Computed values

GeTiO4 in Cmmm | DFT-LDA (remark: doubtful: it includes the strain energy of another functional's geometry) | heat of formation -2.7 eV/atom
RbAgH3 in I4/mmm | PET-OMat-S (machine-learned potential) | heat of formation 0.0 eV/atom
HfZr4MoN6 in P3m1 | HSE (remark: doubtful: it includes the strain energy of another functional's geometry) | heat of formation -1.5 eV/atom
BaCaAu2Ag2 in P-3m1 | mBEEF | heat of formation -0.6 eV/atom
CsSnTeS2 in P1 | PET-OMat-S+D3(BJ) (machine-learned potential) | heat of formation -0.7 eV/atom
α-anhydrous magnesium chloride in R-3m | DFT-LDA | heat of formation -2.2 eV/atom [experiment: formation enthalpy -641.4 kJ/mol, or -2.216 eV/atom (298 K, experimental value from the JANAF tables)]
CsRbBi2S4 in C2 | rev-vdW-DF2 | heat of formation -0.8 eV/atom
HfTh2O3I6 in Cm | SCAN (remark: doubtful: it includes the strain energy of another functional's geometry) | heat of formation -2.4 eV/atom